DFT results

r²SCAN+U predicts that perovskite YTiO$_{3}$ [Pnma] has an elastic shear modulus of 76 GPa and a Young's modulus (Y) of 202 GPa.
r2SCAN gives orthorhombic Y$_{3}$O$_{4}$Br [Cmcm] an elastic shear modulus of 59 GPa and a Young's modulus (Y) of 151 GPa.
r²SCAN+rVV10 gives orthorhombic Tl$_{2}$SnTeS$_{2}$ [Pnma] an elastic shear modulus of 9 GPa and a Young's modulus (Y) of 24 GPa.
r²SCAN+U predicts that hexagonal CuAuAl$_{2}$O$_{4}$ (copper gold aluminum oxide) [P$\bar{6}$m2] has an elastic shear modulus of 80 GPa and a Young's modulus (Y) of 211 GPa.
r²SCAN+rVV10 predicts that trigonal KPrSnSe$_{3}$ (potassium praseodymium tin selenide) [P3m1] has an elastic shear modulus of 23 GPa and a Young's modulus (Y) of 57 GPa.
r2SCAN gives tetragonal CsFe$_{2}$As$_{2}$ (cesium iron arsenide) [I4/mmm] an elastic shear modulus of 25 GPa and a Young's modulus (Y) of 61 GPa.
r2SCAN predicts that hexagonal ordered ScSe$_{0.5}$S$_{0.5}$ [P$\bar{6}$m2] has an elastic shear modulus of 60 GPa and a Young's modulus (Y) of 149 GPa.
r2SCAN gives Nb2Mn3Ni [P63/mmc] an elastic shear modulus of 94 GPa and a Young's modulus (Y) of 228 GPa.
r2SCAN gives delafossite AgAlO$_{2}$ [R$\bar{3}$m] an elastic shear modulus of 63 GPa and a Young's modulus (Y) of 169 GPa.
r²SCAN+rVV10 gives cubic Pt-Hg-In compound Pt$_{2}$HgIn$_{3}$ [Pn$\bar{3}$m] an elastic shear modulus of 24 GPa and a Young's modulus (Y) of 68 GPa.
r2SCAN predicts that orthorhombic BeSiB$_{2}$O$_{6}$ [Fdd2] has an elastic shear modulus of 115 GPa and a Young's modulus (Y) of 279 GPa.
r2SCAN gives perovskite NaSbO3 [Pnma] an elastic shear modulus of 107 GPa and a Young's modulus (Y) of 259 GPa.
r2SCAN gives Ba2Nb5V3O12 [Cmmm] an elastic shear modulus of 126 GPa and a Young's modulus (Y) of 314 GPa.
r²SCAN+U predicts that tetragonal FeO (iron oxide) [P4$_{2}$/mmc] has an elastic shear modulus of 25 GPa and a Young's modulus (Y) of 71 GPa. In the lab, FeO (cubic, Fm-3m) shows a shear modulus of 46.8 GPa (single crystal, isotropic average, zero-pressure intercept of linear fit below 4.7 GPa, GHz ultrasonic interferometry).
r²SCAN+rVV10 predicts that rhombohedral PbPoS$_{3}$ [R3c] has an elastic shear modulus of 13 GPa and a Young's modulus (Y) of 34 GPa.
r2SCAN gives tetragonal La-Ag-Zn compound LaAg$_{8}$Zn$_{4}$ [I4/mmm] an elastic shear modulus of 25 GPa and a Young's modulus (Y) of 70 GPa.
r²SCAN+rVV10 predicts that rhombohedral Ga$_{7}$Te$_{10}$ (gallium telluride) [R32] has an elastic shear modulus of 18 GPa and a Young's modulus (Y) of 43 GPa.
r²SCAN+rVV10 gives tetragonal InPS$_{4}$ [I$\bar{4}$] an elastic shear modulus of 14 GPa and a Young's modulus (Y) of 37 GPa.
r²SCAN+rVV10 predicts that monoclinic NaCuAl$_{2}$Te$_{4}$ (sodium copper aluminum telluride) [C2/m] has an elastic shear modulus of 12 GPa and a Young's modulus (Y) of 30 GPa.
r²SCAN+rVV10 predicts that KAg3Sn4Ge3Si3As12 [R3] has an elastic shear modulus of 24 GPa and a Young's modulus (Y) of 61 GPa.
r2SCAN predicts that Y2Si2O7 [Fd-3m] has an elastic shear modulus of 143 GPa and a Young's modulus (Y) of 360 GPa. When Y2Si2O7 (C2/m) is measured, the shear modulus is 65 GPa. When Y2Si2O7 (beta (type C), C2/m) is measured, the Young's modulus is 188 GPa (ceramic, 300 K, nanoindentation).
r2SCAN gives monoclinic RbSb$_{2}$O$_{4}$(PO$_{4}$) [C2/c] an elastic shear modulus of 56 GPa and a Young's modulus (Y) of 140 GPa.
r2SCAN predicts that SrHf(BO3)2 [R-3] has an elastic shear modulus of 51 GPa and a Young's modulus (Y) of 132 GPa.
r²SCAN+rVV10 gives tetragonal AgAuInAlTe$_{4}$ [I$\bar{4}$] an elastic shear modulus of 16 GPa and a Young's modulus (Y) of 44 GPa.
r2SCAN predicts that cubic W-Mo-Re compound WMo$_{2}$Re [Fm$\bar{3}$m] has an elastic shear modulus of 146 GPa and a Young's modulus (Y) of 379 GPa.
r2SCAN predicts that rhombohedral Ti$_{5}$ON$_{4}$ [R$\bar{3}$m] has an elastic shear modulus of 168 GPa and a Young's modulus (Y) of 420 GPa.
r2SCAN predicts that Mg2GaNbO6 [R3] has an elastic shear modulus of 81 GPa and a Young's modulus (Y) of 209 GPa.
r2SCAN predicts that Cu3TeSe2 [Imm2] has an elastic shear modulus of 10 GPa and a Young's modulus (Y) of 30 GPa.
r²SCAN+rVV10 predicts that Hf(TeO3)2 [P21/c] has an elastic shear modulus of 26 GPa and a Young's modulus (Y) of 59 GPa.
r2SCAN predicts that hexagonal La$_{3}$ZnN$_{2}$ (lanthanum zinc nitride) [P6$_{3}$/mmc] has an elastic shear modulus of 33 GPa and a Young's modulus (Y) of 85 GPa.
PBEsol gives cubic Nb-In-Sn compound Nb$_{6}$InSn [Pm$\bar{3}$] an elastic shear modulus of 22 GPa and a Young's modulus (Y) of 64 GPa.
r2SCAN predicts that orthorhombic MnCoB$_{2}$ (manganese cobalt boride) [Pmn2$_{1}$] has an elastic shear modulus of 161 GPa and a Young's modulus (Y) of 400 GPa.